DFT results

With r2SCAN, we obtain for La₂TiO₅ (P2₁/c, monoclinic) an average volume per atom of 13.0 Å³/atom. In experiments on La2TiO5 (Pnma), the volume is 15.47 Å³/atom (diffraction).
With r2SCAN, we obtain for YFe₂Ge₂ (I4/mmm, tetragonal) (spin-restricted) an average volume per atom of 15.8 Å³/atom.
Calculations on Ag₃RhHfO₅ (P31m, trigonal) with r2SCAN yield an average volume per atom of 14.0 Å³/atom.
Calculations on SiTe₃ (I4/mcm, tetragonal) with r2SCAN+rVV10 yield an average volume per atom of 35.3 Å³/atom.
With r2SCAN+rVV10, we obtain for CoAl2Se4 (Fd-3m) an average volume per atom of 20.6 Å³/atom.
With r2SCAN+rVV10, we obtain for Sc₂SbTe₅ (P2/m, monoclinic) an average volume per atom of 32.2 Å³/atom.
Calculations on ScZn₃ (R3̄m, rhombohedral) (spin-restricted) with r2SCAN yield an average volume per atom of 16.1 Å³/atom.
With r2SCAN, we obtain for BaAgZnO₃ (Amm2, orthorhombic) an average volume per atom of 14.8 Å³/atom.
With r2SCAN, we obtain for SrSc2SiO6 (C2/c) an average volume per atom of 12.9 Å³/atom.
Calculations on VSbP (Pmm2) with r2SCAN+rVV10 yield an average volume per atom of 18.7 Å³/atom.
Calculations on BaLaV₂O₆ (P4/mmm, tetragonal) with r2SCAN yield an average volume per atom of 12.0 Å³/atom.
With r2SCAN, we obtain for TaRu₂₇Si₂₆ (Pm3̄m, cubic) an average volume per atom of 12.5 Å³/atom.
Calculations on Sb₄As₂Te₃ (P1̄, triclinic) with r2SCAN+rVV10 yield an average volume per atom of 30.4 Å³/atom.
With r2SCAN+rVV10, we obtain for GeS4 (P1) an average volume per atom of 26.9 Å³/atom.
Calculations on Y3Rh2Ge (Pnma) with r2SCAN yield an average volume per atom of 22.7 Å³/atom.
Calculations on BaTi₃Ga₅ (P6₃/mmc, hexagonal) with r2SCAN yield an average volume per atom of 20.9 Å³/atom.
Calculations on Ca₂NiAg (Pmma, orthorhombic) with r2SCAN yield an average volume per atom of 24.4 Å³/atom.
With HSE06, we obtain for BiRuO4 (Cmcm) an average volume per atom of 12.9 Å³/atom.
With r2SCAN+rVV10, we obtain for Sn₄O(PO₄)₂ (I4̄2m, tetragonal) an average volume per atom of 16.9 Å³/atom.
Calculations on SrW₅Ge₃ (Pmm2, orthorhombic) with r2SCAN yield an average volume per atom of 18.8 Å³/atom.
With r2SCAN, we obtain for CaAu₃BiF₂ (Pm, monoclinic) an average volume per atom of 19.0 Å³/atom.
Calculations on Ba₂CrN₃ (P1̄, triclinic) with r2SCAN yield an average volume per atom of 18.0 Å³/atom.
With r2SCAN+rVV10, we obtain for PtWSe₄ (P3m1, trigonal) an average volume per atom of 21.8 Å³/atom.
With r2SCAN, we obtain for FeAlGe₂ (P3̄m1, trigonal) an average volume per atom of 18.0 Å³/atom.
Calculations on AcS₂ (P2₁/c, monoclinic) with r2SCAN yield an average volume per atom of 25.6 Å³/atom.
With r2SCAN, we obtain for ScMn₃Si (P2₁/m, monoclinic) an average volume per atom of 15.8 Å³/atom.
With r2SCAN+U, we obtain for calcite-type VBO3 (R-3c) an average volume per atom of 9.0 Å³/atom. When it is measured, the volume is 8.64 Å³/atom (diffraction).
With r2SCAN+rVV10, we obtain for HfGe₄Bi₅ (Pm, monoclinic) an average volume per atom of 27.7 Å³/atom.
With r2SCAN+rVV10, we obtain for Mn₃SiBi₂ (Amm2, orthorhombic) an average volume per atom of 18.4 Å³/atom.
Calculations on Ni3IrO5 (Pm) with r2SCAN+U yield an average volume per atom of 9.7 Å³/atom.
With r2SCAN+rVV10, we obtain for LiBiSe₂ (P3m1, trigonal) an average volume per atom of 26.1 Å³/atom.
Calculations on HfV₂ (I4₁/amd, tetragonal) with r2SCAN yield an average volume per atom of 16.8 Å³/atom. Experiment gives HfV2 (Fd-3m) a volume of 16.54 Å³/atom (diffraction).